Simulation summary

Ba2MgB6O12 (R-3), (10-11) surface, ending in O over O and 2 B, from the bulk band edges by r2SCAN meta-GGA → VBM depth below vacuum 7.03 eV
(100)-oriented anosovite-type Ta3N5 surface, outermost layer Ta3N5, subsurface Ta3N5, from the bulk band edges by r2SCAN meta-GGA → VBM depth below vacuum 5.63 eV; vs experimental value: Ta3N5 (orthorhombic, Cmcm): ionisation energy = 6.2 eV (nanostructure, UPS)
TaNiGa (F-43m), (100) surface, ending in TaGa over Ni, from the bulk band edges by HSE06 hybrid DFT → VBM depth below vacuum 4.73 eV
(010)-oriented Ag2Cr2GeS6 surface (C2/m), outermost layer AgCr, subsurface 2 S, from the bulk band edges by HSE06 hybrid DFT → VBM depth below vacuum 6.27 eV
Mg3HgTe4 (P-43m), (210) surface, ending in half a plane of Mg over half a plane of Te, Mg (out of MgHg) and 2 Te, from the bulk band edges by r²SCAN+rVV10 → VBM depth below vacuum 6.19 eV
(010)-oriented thortveitite-type Mn2P2O7 surface, outermost layer Mn, subsurface 2 O, from the bulk band edges by HSE06 hybrid DFT → VBM depth below vacuum 6.45 eV
Sc2SeS2 (Immm), (010) surface, ending in Sc2SeS2 over Sc2SeS2, from the bulk band edges by HSE06 hybrid DFT → VBM depth below vacuum 6.22 eV
(11-1)-oriented Cu2Ga2Te3Se surface (C2), outermost layer CuGaTeSe, subsurface GaTe, from the bulk band edges by HSE06 hybrid DFT → VBM depth below vacuum 5.29 eV
(101)-oriented BaMg2F6 surface (P4/mmm), outermost layer half a plane of F, subsurface F and MgF, from the bulk band edges by r2SCAN meta-GGA → VBM depth below vacuum 8.58 eV
(010)-oriented BaMgH4 surface (Cmcm), outermost layer 2 H, subsurface Ba, from the bulk band edges by r2SCAN meta-GGA → VBM depth below vacuum 4.97 eV
(10-11)-oriented β-LaSc3(BO3)4 surface (R32), outermost layer O, subsurface O and B, from the bulk band edges by r2SCAN meta-GGA → VBM depth below vacuum 6.79 eV
Ba3Al2P4 (Pnma), (001) surface, ending in Ba over P, from the bulk band edges by r²SCAN+rVV10 → VBM depth below vacuum 3.03 eV
BaCdSbF (P4/nmm), (101) surface, ending in Ba over CdF, from the bulk band edges by HSE06 hybrid DFT → VBM depth below vacuum 2.79 eV
BaLaBi2S6 (P21/c), (011) surface, ending in S over S, from the bulk band edges by HSE06 hybrid DFT → VBM depth below vacuum 5.23 eV
(10-1)-oriented Ba6Si2O surface (P21/c), outermost layer Ba, subsurface Ba and Ba, from the bulk band edges by HSE06 hybrid DFT → VBM depth below vacuum 2.11 eV
(11-20)-oriented CuCrSe2 surface (R3m), outermost layer CuCrSe2, subsurface CuCrSe2, from the bulk band edges by HSE06 hybrid DFT → VBM depth below vacuum 5.44 eV
Ba(OH)I (Pnma), (100) surface, ending in H over Ba, from the bulk band edges by HSE06 hybrid DFT → VBM depth below vacuum 5.56 eV
Ag3PO4 (C2/c), (001) surface, ending in half a plane of Ag over Ag and O, from the bulk band edges by HSE06 hybrid DFT → VBM depth below vacuum 6.09 eV
(101)-oriented chalcopyrite AgInTe2 surface, outermost layer Ag, subsurface Te and Ag, from the bulk band edges by r²SCAN+rVV10 → VBM depth below vacuum 5.14 eV
(201)-oriented TlPrMo2O8 surface (P4/nnc), outermost layer O (out of Mo2O2), subsurface O, half a plane of Mo2O2, O, TlPrO2, O, O, Mo2O (out of Mo2O2) and O, from the bulk band edges by r2SCAN meta-GGA (remark: 4f levels left out) → VBM depth below vacuum 7.79 eV
NaTb(SO4)2·H2O (P3121), (10-10) surface, ending in O over 3 O, H (out of OH), half a plane of H, S, NaTbO, S, half a plane of H and OH, from the bulk band edges by HSE06 hybrid DFT (remark: 4f levels left out) → VBM depth below vacuum 8.67 eV
(010)-oriented BaSi6N8 surface (Imm2), outermost layer 2 N, subsurface N, from the bulk band edges by r2SCAN meta-GGA → VBM depth below vacuum 6.10 eV
(001)-oriented BaRe2O8·H2O surface (P-1), outermost layer half a plane of H, subsurface half a plane of O, half a plane of H and 2 O, from the bulk band edges by HSE06 hybrid DFT → VBM depth below vacuum 8.60 eV
(100)-oriented WN2 surface (Fd-3m), outermost layer half a plane of N, subsurface W, from the bulk band edges by r2SCAN meta-GGA → VBM depth below vacuum 6.16 eV
BaBi6O4(PO4)4 (P-1), (1-10) surface, ending in Bi over O, from the bulk band edges by r2SCAN meta-GGA → VBM depth below vacuum 6.54 eV
C14H12CdN8S2 (P-1), (010) surface, ending in H over H and C, from the bulk band edges by r²SCAN+rVV10 → VBM depth below vacuum 5.83 eV
FeIn(BO3)2 (R-3), (2-1-16) surface, ending in O over B, O, O, O, FeIn and O, from the bulk band edges by r²SCAN+U → VBM depth below vacuum 7.05 eV
(011)-oriented SbAsO4 surface (P21/m), outermost layer half a plane of O, subsurface AsO, half a plane of O and Sb, from the bulk band edges by HSE06 hybrid DFT → VBM depth below vacuum 9.33 eV
(001)-oriented ordered ZnSe0.2S0.8 surface (I-4m2), outermost layer half a plane of Zn, subsurface Se, from the bulk band edges by HSE06 hybrid DFT → VBM depth below vacuum 6.03 eV
(110)-oriented Mg2GaVN4 surface (Pmn21), outermost layer Ga, subsurface N, from the bulk band edges by HSE06 hybrid DFT → VBM depth below vacuum 5.54 eV
(010)-oriented orthorhombic FeGaO3 surface, outermost layer O, subsurface half a plane of O and Fe, from the bulk band edges by r²SCAN+U → VBM depth below vacuum 7.43 eV
(0001)-oriented ScAl3C3 surface (P63/mmc), outermost layer half a plane of Sc, subsurface C, from the bulk band edges by r2SCAN meta-GGA → VBM depth below vacuum 1.81 eV